First-principles data

formula & space group & case & lab value & functional & remark & result \\
\hline
CuIrTi$_{4}$ & - & film, in (110) orientation,, slab thickness of about 8 Å & - & vdW-DF & - & density of states within about 0.2 eV of the Fermi level 1.079 states/eV per atom \\
γ-MoC & P-6m2 & N substituting for C, 1 in 18 & - & r2SCAN & - & lattice constant a 2.909 Å; lattice constant c 2.816 Å; mean distance from the doped site to its 6 nearest neighbours 2.191 Å; change in volume per atom -0.188 % \\
wurtzite-stannite Cu2ZnGeS4 & Pmn21 & - & a = 7.509, b = 6.479, c = 6.192 Å (powder, on the paper's own axes) & HSE06 & - & lattice constant a 7.459 Å; lattice constant b 6.546 Å; lattice constant c 6.204 Å \\
InAlP2 & Aem2 & neutral P vacancy (next to 2 Al and 2 In), 32-atom cell, from the pure elements & - & HSE06 & doubtful: it includes the strain energy of another functional's geometry & formation energy 3.61 eV \\
InTiY$_{2}$N & P4/mmm, #123 & vanadium substitutional on titanium, with 25% vanadium & - & PBEsol & - & density of states within about 0.4 eV of the Fermi level 0.649 states/eV per atom; spin polarisation near the Fermi level 4.23 %; net spin moment of the cell 4.874 μB; largest spin moment on one atom 1.319 μB \\
AlGa$_{2}$B$_{2}$As$_{5}$ & R3m, #160 & $\mathrm{Ge_{Ga}}$ defect (site 2 of 2), site fraction 1/6 & - & r2SCAN+D3(BJ) & doubtful: it includes the strain energy of another functional's geometry & substitution energy 1.60 eV \\
epsilon-titanium(II) oxide & - & $\mathrm{Ge_{Ti}}$ defect (6-fold site), site fraction 1/18 & - & GFN1-xTB (tight binding) & - & density of states within about 0.4 eV of the Fermi level 1.308 states/eV per atom \\
Ti2C & Fd-3m & Ge substituting for Ti, 1 in 32 & - & r2SCAN+SOC & - & density of states within about 0.4 eV of the Fermi level 0.514 states/eV per atom \\
Ti$_{5}$Te$_{4}$(101) surface & I4/m, #87 & 13.8 Å thick film & - & HSE06 & - & work function 3.59 eV \\
PdPbF$_{4}$ & I4/mcm, #140 & $\mathrm{Cu_{Pd}}$ defect, site fraction 1/4 & - & r2SCAN & - & net spin moment of the cell 1 μB; largest spin moment on one atom 0.761 μB \\
BaPdSiGe₂(100) surface & I4mm & 9.0 Å film & - & HSE06 & - & work function 3.65 eV \\
Au$_{2}$Ba & I4$_{1}$/amd, #141 & - & - & N12 & - & density of states within about 0.2 eV of the Fermi level 0.389 states/eV per atom \\